DFT results

D022 Pd3Ta in I4/mmm, No. 139, +1.6% uniaxial strain along [100] by r2SCAN-L → calculated VBM–CBM gap 0.00 eV
IrZrLiSi in F-43m, No. 216, on the lattice of LiTiIrSi by SCAN+rVV10 → calculated VBM–CBM gap 1.50 eV
CdPd6Sb in P4/mmm, No. 123, on the lattice of Pd6InSb by N12 → calculated VBM–CBM gap 0.00 eV
NiBa2As2 in I4/mmm, No. 139 by HSE06 (remark: doubtful) → calculated VBM–CBM gap 0.65 eV
Sc2Ag2Te3Se in Pc, No. 7, on the lattice of Ag2In2Te3Se by HSE06 → calculated VBM–CBM gap 2.41 eV
YTaO4 (yttrium tantalate) in Cmc2_1, No. 36 by DD-r2SCANH → calculated VBM–CBM gap 5.78 eV [lab value: YTaO4 (phase not stated): optical gap = 5.0 eV (luminescence excitation spectrum)]
Mo4Al2Nb3 in P-3m1, No. 164, -4.5% uniaxial strain along [1-100] by HSE06 → calculated VBM–CBM gap 0.00 eV
cubic spinel germanium nitride, -0.8% biaxial strain in the (110) plane by r2SCAN50 → calculated VBM–CBM gap 6.34 eV
Mg3Au4Zr2 in C2/m, No. 12, on the lattice of Zr2Au4Zn3 by HSE06 → calculated VBM–CBM gap 0.00 eV
C14H14N4O6 in P-1 by LDA → calculated VBM–CBM gap 1.88 eV
alpha-germanium telluride in R3m, No. 160, +1.5% shear strain between [1-100] and [11-20] by r²SCAN → calculated VBM–CBM gap 0.45 eV [lab value: unstrained GeTe (R3m): optical gap = 0.8 eV (crystalline, approximate absorption edge, probably Burstein-shifted above the true gap)]
CrLiRb2I6 in P-3m1, No. 164, -1.5% biaxial strain in the (0001) plane by M06-2X → calculated VBM–CBM gap 3.74 eV
Sn3Cu7 in C2/m, No. 12, +3% uniaxial strain along [001], other dimensions held by PBEsol → calculated VBM–CBM gap 0.00 eV
Ba2Cu4Sn3Bi in P-4m2, +2% biaxial strain in the (100) plane, other dimensions held by r²SCAN → calculated VBM–CBM gap 0.00 eV
Cr3Si-type triniobium aluminide, at 4.5 GPa by HISS → calculated VBM–CBM gap 0.00 eV [lab value: Nb3Al (Pm-3n) at ambient pressure: band gap = 0 eV (a metal, no gap)]
PuIn2 in Cmmm, +2.25% biaxial strain in the (100) plane, other dimensions held by HSE06 (remark: not the ground state) → calculated VBM–CBM gap 0.00 eV
VLiCs2I6 in P-3m1, No. 164 by WC → calculated VBM–CBM gap 0.00 eV
C12F8N4S2 in C2/m, No. 12 by HSE06+D3(BJ) → calculated VBM–CBM gap 1.05 eV
Hf3MgN4 in Pm-3m, No. 221 by HSE06 → calculated VBM–CBM gap 0.00 eV
Hg3ZnS4 in Amm2, Imm2 order by HSEsol → calculated VBM–CBM gap 0.77 eV
In3Ni8Ag in R3m, No. 160, at 5 GPa by PBEsol → calculated VBM–CBM gap 0.00 eV
Bi3SbTe6 in R3m, No. 160 by r2SCAN0 → calculated VBM–CBM gap 1.46 eV
Sb2S2Se in R-3m, No. 166 by HSEsol → calculated VBM–CBM gap 0.81 eV [lab value: Sb2S2Se (alloy, Pnma): band gap = 1.42 eV (film, optical transmission)]
Sn7C7Si2 in P3m1, No. 156 by HSE06 → calculated VBM–CBM gap 0.00 eV
C3H6CrN2O6 in P2_1/m, No. 11, at 1 GPa by HSE06 → calculated VBM–CBM gap 2.80 eV
Sn6GeSi5 in P3m1, No. 156 by HSE12s → calculated VBM–CBM gap 0.00 eV
Bi4Ir4TeS3 in R3, No. 146 by r²SCAN → calculated VBM–CBM gap 0.58 eV
orthorhombic germanium monosulfide by HSE06 → calculated VBM–CBM gap 1.72 eV [lab value: band gap = 1.65 eV (orthorhombic, direct)]
GdRbS2 in P6_3/mmc, No. 194 by r²SCAN → calculated VBM–CBM gap 2.45 eV [lab value: GdRbS2 (R-3m): band gap = 3.86 eV (doped, band edge in photoluminescence excitation)]
MoTe2 (molybdenum ditelluride), isolated sheet by mBEEF → calculated VBM–CBM gap 0.00 eV
perovskite magnesium metagermanate by HSE06 → calculated VBM–CBM gap 4.99 eV [lab value: MgGeO3 (Pbca): optical gap = 5.68 eV (polycrystal, 295 K, diffuse reflectance)]
TeAsI in P2_1/m, No. 11 by evGW@r2SCAN → calculated VBM–CBM gap 1.43 eV